{"compound": "orthorhombic CoSi (cobalt monosilicide)", "space_group": "Pnma", "method": "r²SCAN+SOC", "D(E) averaged from about 0.2 eV below to about 0.2 eV above EF [states/eV per atom]": 0.478}
{"compound": "rhombohedral Zn3CdMgS5", "space_group": "R3m", "system": "-2% uniaxial strain along [1-100]", "method": "GGA-PBEsol", "E_strain [meV atom⁻¹]": 1.869, "uniaxial stress (tension positive) [GPa]": -1.408}
{"compound": "tetragonal Co2YP2", "space_group": "I4/mmm", "method": "HSE", "D(E) averaged from about 0.2 eV below to about 0.2 eV above EF [states/eV per atom]": 0.217, "spin polarization around the Fermi energy [%]": 8.74, "VRH shear modulus G [GPa]": 119.6, "Hill-averaged Young's modulus [GPa]": 289.2, "elastic stiffness constant C11 [GPa]": 327.1, "elastic stiffness constant C12 [GPa]": 61.01}
{"compound": "cubic calcium metasilicate perovskite", "system": "+1% uniaxial strain along [001]", "method": "MACE-MPA-0+D3(BJ) (machine-learned potential)", "lowest ω_opt(Γ) (< 0 if imaginary) [cm⁻¹]": 228.8}
{"compound": "orthorhombic ZnAuZr2", "space_group": "Pmm2", "method": "r²SCAN", "ΔHf [eV per atom]": -0.38}
{"compound": "tetragonal AgTiHf", "space_group": "P4/nmm", "method": "MACE-MPA-0 (machine-learned potential)", "elastic stiffness constant C44 [GPa]": 51.79, "Poisson's ratio (Voigt–Reuss–Hill average)": 0.349, "longitudinal wave speed cL in a polycrystal [km s⁻¹]": 3.997, "vt (polycrystal) [km s⁻¹]": 1.923, "Debye temperature from elastic wave velocities [K]": 241.9}
{"compound": "4H-tin disulfide", "system": "+3.6% shear strain between [0001] and [1-100]", "experiment": "unstrained SnS2 (P-3m1): highest zone-centre phonon 339 cm⁻¹ (single crystal, room-temperature far-infrared reflectivity)", "method": "rVV10", "remark": "without LO-TO splitting", "highest phonon wavenumber at q = 0 (without LO–TO splitting) [cm⁻¹]": 330}
{"compound": "monoclinic WYN3", "space_group": "Pm", "system": "+1.2% biaxial strain in the (001) plane", "method": "HSE", "theoretical minimum vertical band gap [eV]": 1.640}